Calculated properties

With r²SCAN, we obtain for RbBS3 (P21/c) a shear modulus of 11 GPa and a Young's modulus of 27 GPa.

Calculations on Sc2Se2S (C2/m) with r2SCAN+rVV10 yield a shear modulus of 40 GPa and a Young's modulus of 98 GPa.

Calculations on Re3Co (P63/mmc) with r²SCAN yield a shear modulus of 178 GPa and a Young's modulus of 457 GPa.

Calculations on Cs2NaAl3F12 (R-3m) with r²SCAN yield a shear modulus of 27 GPa and a Young's modulus of 70 GPa.

With r²SCAN, we obtain for Ta3Al2Si4 (C2) a shear modulus of 132 GPa and a Young's modulus of 317 GPa.

With r²SCAN, we obtain for Nb2Ni3Ge (P63/mmc) a shear modulus of 109 GPa and a Young's modulus of 280 GPa.

With r2SCAN+U+rVV10, we obtain for Sr3Fe2O5Br2 (I4/mmm) a shear modulus of 38 GPa and a Young's modulus of 94 GPa.

Calculations on Ni3N (P6322) with r²SCAN yield a shear modulus of 80 GPa and a Young's modulus of 213 GPa.

Calculations on La2SnTe (I41/amd) with r²SCAN yield a shear modulus of 29 GPa and a Young's modulus of 73 GPa.

With r²SCAN, we obtain for ThFeAl (Imma) a shear modulus of 54 GPa and a Young's modulus of 134 GPa.

With r²SCAN, we obtain for CdGaAlTe4 (I-4) a shear modulus of 18 GPa and a Young's modulus of 44 GPa.

Calculations on calcium hydroxide-II with r2SCAN+rVV10 yield a shear modulus of 37 GPa and a Young's modulus of 92 GPa. When Ca(OH)2 (P-3m1) is measured, the shear modulus is 21.2 GPa (single crystal, Brillouin scattering) and the Young's modulus is 51.4 GPa (single crystal, Brillouin scattering).

Calculations on FeIr4Al5 (P4/mmm) with r²SCAN yield a shear modulus of 147 GPa and a Young's modulus of 367 GPa.

Calculations on Fe3Pd4Cu (P4/mmm) with r²SCAN yield a shear modulus of 72 GPa and a Young's modulus of 190 GPa.

Calculations on NiFeO(PO4) (Pnma) with r²SCAN yield a shear modulus of 60 GPa and a Young's modulus of 159 GPa.

Calculations on BiCu6O8Br (Fm-3m) with r2SCAN+U yield a shear modulus of 55 GPa and a Young's modulus of 146 GPa.

Calculations on AgMg2AlTe4 (I-42m) with r2SCAN+rVV10 yield a shear modulus of 14 GPa and a Young's modulus of 39 GPa.

With GGA-PBEsol, we obtain for Zr2AlN (P63/mmc) a shear modulus of 101 GPa and a Young's modulus of 247 GPa.

With r2SCAN+rVV10, we obtain for Li2BaGeSe4 (I-42m) a shear modulus of 20 GPa and a Young's modulus of 51 GPa.

With r²SCAN, we obtain for KInO2 (R-3m) a shear modulus of 55 GPa and a Young's modulus of 139 GPa.

Calculations on Co9FeO20 (P-1) with r2SCAN+U+rVV10 yield a shear modulus of 42 GPa and a Young's modulus of 106 GPa.

Calculations on ZnInGaO4 (R3m) with r²SCAN yield a shear modulus of 64 GPa and a Young's modulus of 171 GPa.

Calculations on Dy4CoAl (F-43m) with r²SCAN yield a shear modulus of 31 GPa and a Young's modulus of 79 GPa.

Calculations on CuGeON (Pmc21) with r²SCAN yield a shear modulus of 48 GPa and a Young's modulus of 119 GPa.